First-principles data

Crystal & Symmetry & experimental value & Method & Average volume per atom [Å3/atom] \\
\hline
SnGeO4 & Cmmm & - & PBEsol & 10.8 \\
SrF2 & Pnma & SrF2 (Fm-3m): volume 16.26 Å³/atom (diffraction) & PBEsol & 14.5 \\
monteponite (CdO) & - & volume 12.94 Å³/atom (diffraction) & LDA & 12.6 \\
α-ZrSi & Pnma, no. 62 & volume 17.41 Å³/atom (diffraction) & PBE & 17.8 \\
InGa4AlN6 & P3 & - & GFN1-xTB (tight binding) & 13.4 \\
ZrSiTe & P4/nmm & volume 21.58 Å³/atom (diffraction) & r2SCAN+rVV10 & 22.6 \\
Zr6CoAlSb & P-62m & - & PBEsol & 20.1 \\
Ni3CoSi4 & Pm, no. 6 & - & r2SCAN & 11.8 \\
B1 RbH & - & volume 27.50 Å³/atom (diffraction) & PBEsol & 26.0 \\
Mo3ReS5Se3 & Pm, no. 6 & - & PBE+D3(BJ) & 18.1 \\
L10 CoPt & P4/mmm & volume 13.34 Å³/atom (diffraction) & PBEsol & 12.9 \\
YTaGa6 & I4mm & - & PBE & 17.9 \\
InBiTaSbO8 & Cm & - & PBEsol & 13.5 \\
BaSrZrO4 & Cmcm & - & r2SCAN & 16.2 \\
Si5Ge3 & P1, no. 1 & - & PBE & 19.6 \\
α-Ti & P6_3/mmc, no. 194 & volume 17.66 Å³/atom (diffraction) & MACE-MPA-0 (machine-learned potential) & 17.3 \\
InAlAsBi & R3m, no. 160 & - & r2SCAN & 30.2 \\
Cu4CdMg & I-4m2, no. 119 & - & MACE-MPA-0 (machine-learned potential) & 14.7 \\
FeMnNi2 & P4/mmm, no. 123 & - & PET-OMat-S (machine-learned potential) & 11.6 \\
tetragonal perovskite ZrSrO3 & - & ZrSrO3 (Pnma): volume 13.79 Å³/atom (diffraction) & AM05 & 13.8 \\
SnSi2CGe2 & Imm2 & - & PBE & 19.8 \\
Al2Ga8As3PSb6 & P1, no. 1 & - & PBE & 27.0 \\
CsCl-type MgRh & Pm-3m & volume 14.88 Å³/atom (diffraction) & MACE-MPA-0 (machine-learned potential) & 15.4 \\
Ti4RbCsC2P2 & I4mm, no. 107 & - & PBEsol & 23.2 \\